Calculated properties

At the rVV10 level, triclinic C11H17NO3 (#1) (-1.5% strain applied along the [001] axis) shows a longest H–neighbour distance in the first coordination sphere of 1.105 angstrom and an average Poisson strain of 0.416 %. At the mBEEF level, EuAgTeF (P4/nmm) (+3% uniaxial strain along [110]) shows a total magnetic moment per atom of 1.75 Bohr magnetons per atom. According to HSE06, orthorhombic Ga3InPSb3 (#38) ((100) biaxial strain, ε = +1.5%) has a computed E_gap of 0.40 eV. At the PBEsol level, monoclinic strontium dicarbide (#12) shows a one-third of the trace of the high-frequency dielectric tensor of 3.707 and a long-wavelength index of refraction (isotropic average) of 1.925. According to GFN1-xTB (tight binding), tetragonal GePd8 (#139) (remark: doubtful: it relaxed to a cell whose proportions differ from the given one's by over 8%) has a V/N of 15.4 Å³/atom. At the HSE12s level, Sc2Se3 (Fddd) (+3% uniaxial strain along [001]) shows a computed E_gap of 1.49 eV. In experiments on unstrained Sc2Se3 (Fddd), the band gap is 2.13 eV. According to r2SCAN, orthorhombic Ni2W (#63) ((001) biaxial strain, ε = +2%) has a longest W–neighbour distance in the first coordination sphere of 2.656 angstrom and a strain perpendicular to the (001) plane of -1.325 %. At the PET-OMat-S+D3(BJ) (machine-learned potential) level, VOBr3 (Aem2) shows a V/N of 31.6 Å³/atom. According to HSE06, trigonal Ba3CaHf2O8 (#164) has a formation enthalpy of -3.17 eV atom⁻¹. According to r2SCAN, trigonal Cl6MnSn (#149) (remark: not the ground state) has a V/N of 23.5 Å³/atom. At the rev-vdW-DF2 level, sudovikovite (platinum(IV) selenide) shows a V/N of 20.6 Å³/atom. Measurements on it find a volume of 20.18 Å³/atom (diffraction). According to OFR2, rhombohedral Cd3HgTe4 (#160) (remark: doubtful: it includes the strain energy of another functional's geometry) has a formation enthalpy of -0.39 eV atom⁻¹.